{"compound": "V3O5", "space_group": "P2/c", "method": "derived from Berry phases for the Born charges (r2SCAN+U)", "largest principal component of the Born dynamical charge on vanadium [e]": 6.52}
{"compound": "rock-salt LaO", "space_group": "Fm-3m", "method": "r2SCAN+rVV10", "average volume per atom [A^3/atom]": 16.9}
{"compound": "CoMo2B2", "space_group": "Immm", "system": "(112) slab, spin-unpolarized", "method": "DFT (r2SCAN)", "specific surface energy [J m⁻²]": 3.18}
{"compound": "Mg2ZnTe3", "space_group": "Cc", "method": "r2SCANh", "clamped-ion dielectric permittivity ε(∞)": 5.56, "lowest Γ-point optical vibrational wavenumber [cm^-1]": 43, "highest zone-centre vibrational frequency including the LO shift [cm^-1]": 285}
{"compound": "PbGa2Te", "space_group": "I-42d", "system": "temperature: 300, mass of: Ga, mass: 114.8", "method": "Boltzmann equation in r2SCAN+rVV10, with Ga's mass set to 114.8", "remark": "without scattering by electrons; metallic, and in good metals electrons carry most of the heat; the lattice part leaves out scattering by electrons, so may be too high", "κl,b (300 K, BTE, r2SCAN, mass substitution on one element) [W/(m K)]": 3.75, "κL along c at room temperature (r2SCAN BTE, mass of one atomic species changed) [W/(m K)]": 3.19}
{"compound": "Ga2Mg5", "space_group": "Ibam", "method": "DFT (LDA)", "average volume per atom [A^3/atom]": 19.3, "experiment": "volume = 20.68 Å³/atom (diffraction)"}
{"compound": "Fe7Mn6", "space_group": "R-3m", "system": "wavelength: 633, thickness: 10", "method": "DFT (r2SCAN)", "b* (yellowness/blueness)": 4, "C*": 4, "integrated solar absorptance A_sol of an optically flat surface [%]": 39, "T_vis (daylight, 10 nm thick film) [%]": 19, "width of the spectral range with hyperbolic behavior [eV]": 0.00, "polarization-dependent reflectance difference (633 nm) [points]": 5}
{"compound": "Y2TeS2", "space_group": "Immm", "method": "DFT (r2SCAN)", "aa component of the lattice thermal conductivity tensor at room temperature (BTE with r2SCAN force constants) [W/(m K)]": 6.10, "lattice thermal conductivity along the b axis at room temperature (BTE, r2SCAN) [W/(m K)]": 5.99, "lattice thermal conductivity along the c axis at room temperature (BTE, r2SCAN) [W/(m K)]": 3.91, "κ-weighted median phonon MFP (r2SCAN, BTE, 300 K) [nm]": 25.6, "average LTC at room temperature excluding isotope scattering, from r2SCAN Boltzmann transport calculations [W/(m K)]": 5.40, "four-phonon scattering fraction for heat-carrying modes at room temperature from the Boltzmann transport equation with r2SCAN [%]": 21.2}